First-principles data

cubic magnesium peroxide, Ag at the Mg position (AgMg), 1 in every 16 substituted by PBEsol+SOC → calculated largest eigenvalue gap in the neighborhood of the Fermi level 2.551 eV, calculated highest occupied to lowest unoccupied eigenvalue gap 0.000 eV; vs experimental value: MgO2 (Pa-3): optical gap = 4.41 eV (nanostructure, UV-Vis absorption)
trigonal Ta2WSe2Te4 [P3m1], Br at the Se position (BrSe) (site 1 of 2), 1 in every 8 substituted by rev-vdW-DF2 (remark: doubtful: it includes the strain energy of another functional's geometry) → substitution energy E_sub 0.88 eV
tetragonal Mg2ZrPt9 [P4/mmm], neutral Mg monovacancy (VMg), calculated in a cell of 24 atoms by PBEsol → density of electronic states g(E) within roughly 0.4 eV on either side of the Fermi level 0.772 states/eV per atom
trigonal TaNb3V2C3 [P3m1], neutral vanadium monovacancy (v_{V}) (site 1 of 2), calculated in a cell of 36 atoms by PBEsol → density of electronic states g(E) within roughly 0.4 eV on either side of the Fermi level 0.585 states/eV per atom